First-principles data

With rigid-ion Morse (force field), we obtain for Mg$_5$O$_6$Zn in C2/m a V/N of 9.4 Å3/atom. Calculations on CoFe$_2$Pd in Pmmm with DFT-PBEsol yield a V/N of 12.1 Å3/atom. With DFT-PBE, we obtain for wurtzite TeZn (ε_[0001] = -1%, uniaxial) a softest optical mode frequency at q = 0 (negative if unstable) of 43.73 1/cm. With PET-OMat-S (machine-learned potential), we obtain for AlO$_3$Y in I4/mcm (at p = 2 GPa) a relative enthalpy ΔH vs. the R$\bar{3}$c polymorph of 21.73 meV/atom. With MACE-MPA-0 (machine-learned potential), we obtain for Al in Fm$\bar{3}$m (under biaxial strain of -1% in the (001) plane) a V/N of 16.3 Å3/atom. Experimentally, unstrained Al (Fm-3m) has a volume of 16.41 Å³/atom (diffraction). With DFT-PBE, we obtain for AlAs$_2$Ga$_2$P in P3m1 (under biaxial strain of +0.5% in the (0001) plane) a strain energy E$_s$ of 0.553 meV/atom and a mean in-plane normal stress in the tension-positive convention of 0.774 GPa. Calculations on BiLi$_2$NbO$_6$ in R$\bar{3}$ with HSE06@PBE yield a calculated E$_{gap}$ of 2.56 eV. Calculations on Ba2S3 in I41md (+4.5% uniaxial strain along [001], other dimensions held) with vdW-DF-cx yield a hole effective mass m$_h$* harmonically averaged over directions of 1.382 m_0, a strain energy E$_s$ of 13.39 meV/atom and a uniaxial normal stress (compression negative) of 3.157 GPa. With DFT-r2SCAN, we obtain for LiNbO$_6$SrZr in F$\bar{4}$3m a V/N of 13.3 Å3/atom. With DFT-PBEsol, we obtain for ZrSi2O6 in C222 (at 1.5 GPa) a calculated E$_{gap}$ of 5.08 eV. With DFT-PBE, we obtain for CoMnSn$_2$ in P2/m a density of states N(E) averaged over approximately E$_F$ ± 0.4 eV of 0.704 states/eV per atom, a spin polarisation near the Fermi level of -34.14 % and a largest local magnetic moment (spin contribution) of 2.616 μB. Calculations on CoGeTi in P$\bar{6}$2m (under biaxial strain of -0.75% in the (0001) plane) with DFT-PBEsol yield a net spin moment of 0.00 μB/atom.